Calculated properties

Formula	Space group	System	Theory	Remark	Result	experimental value
trigonal BeGaAsTe	P3m1, no. 156	-	DD-RSH-CAM with spin-orbit coupling	-	calculated band-gap energy 1.6 eV	-
monoclinic CsRb₄SnP₃ (cesium rubidium tin phosphide)	P2₁/c, no. 14	-	r2SCAN+rVV10	-	G 9 GPa; Young modulus 24 GPa	-
cubic RuCu₇H₆ (ruthenium copper hydride)	Fm3̄m, no. 225	spin-orbit: if heavy	linear response in r2SCAN	-	electron-phonon coupling strength 0.68	-
hexagonal PbLaBi₃Si₃O₁₃	P6₃, no. 173	-	HSE06 hybrid DFT	-	calculated direct band gap 5.10 eV	-
hexagonal WMoSe₄ (tungsten molybdenum selenide)	P6̄m2, no. 187	-	HSE06 hybrid DFT	-	calculated band-gap energy 1.4 eV	Mo0.5W0.5Se2 (monolayer, P63/mmc): optical gap = 1.57 eV (monolayer, 300 K, photoluminescence)
orthorhombic ZnGa₂GeN₄	Pmn2₁, no. 31	-	evGW0	-	calculated band-gap energy 3.6 eV	ZnGa2GeN4 (alloy, P63mc): band gap = 3.02 eV
monoclinic SrLaZrTaO₄N₂	P2₁, no. 4	-	r2SCAN meta-GGA	-	mean atomic volume 14 Å³/atom	-
rhombohedral intermetallic Zn₃GaAl₄	R3̄m, no. 166	-	r2SCAN, from the Fermi surface	-	average unscreened plasma frequency 10.15 eV	-
hexagonal PbYBi₃Si₃O₁₃	P6₃, no. 173	temperature: 300	Boltzmann equation in the hybrid HSE06	-	average κL at room temperature (HSE06, BTE) 1.02 W/mK; smallest principal value of the HSE06 BTE lattice thermal conductivity tensor at room temperature 1.00 W/mK; ratio of κL along the most conductive direction to that along the least conductive at room temperature (Boltzmann transport, HSE06) 1.03; HSE06-BTE average phonon linewidth normalized by frequency at room temperature 5.62 %; ratio of coherences' conductivity κC to total lattice thermal conductivity at room temperature (Boltzmann equation, HSE06) 57.70 %	-
trigonal BaSrCu₂As₂ (barium strontium copper arsenide)	P3̄m1, no. 164	-	r2SCAN meta-GGA	-	calculated band-gap energy 0.0 eV	-
Mg3MoO6	R3	-	r2SCAN meta-GGA	-	magnetic moment per atom 0.0 μ_B/atom	-
rhombohedral Y₂O₃ (yttrium oxide)	R3̄c, no. 167	-	r2SCAN meta-GGA	-	electronic part of the relative permittivity at the r²SCAN level 3.86	Y2O3 (Ia-3): electronic permittivity = 3.64
trigonal Li₃LuAt₆	P312, no. 149	-	r2SCAN+rVV10	-	magnetic moment per atom 0.0 μ_B/atom	-
(101̄7)-oriented rhombohedral NaTa₃Ir₃CuSn₂Sb₂ surface	R3m, no. 160	-	r2SCAN meta-GGA	may be polar	specific surface energy 1.7 J/m2	-
Zn3Al	Pm-3m	-	r2SCAN meta-GGA	-	mean atomic volume 15 Å³/atom	-
rhombohedral HfZr₅N₈ (hafnium zirconium nitride)	R3̄m, no. 166	-	r2SCAN meta-GGA	-	bulk modulus B 218 GPa	-
Cs2Rb2TiO4	P-1	(011) surface	r2SCAN meta-GGA	-	specific surface energy 0.2 J/m2	-
triclinic Na₇Ge₃Se₇	P1̄, no. 2	-	r2SCAN+rVV10	-	magnetic moment per atom 0.0 μ_B/atom	-
(010)-oriented orthorhombic MnGeO₄ surface	Cmmm, no. 65	-	r2SCAN+U	-	specific surface energy 1.0 J/m2	-
trigonal ScHfTe₃ (scandium hafnium telluride)	P3m1, no. 156	-	r2SCAN, from the Fermi surface	-	average unscreened plasma frequency 2.92 eV	-
monoclinic BaRu₂O₈ (barium ruthenium oxide)	C2/m, no. 12	(110) facet	r2SCAN meta-GGA	-	specific surface energy 0.1 J/m2	-
LaNdRhIrO6	Cm	(310) surface	r2SCAN meta-GGA	may be polar	specific surface energy 1.3 J/m2	-
orthorhombic CdZnSbAs	Pca2₁, no. 29	-	r2SCAN meta-GGA	-	magnetic moment per atom 0.0 μ_B/atom	-
cubic intermetallic LuHf₃Pt₄Sn₄	P4̄3m, no. 215	-	r2SCAN meta-GGA	-	G 58 GPa; Young modulus 154 GPa	-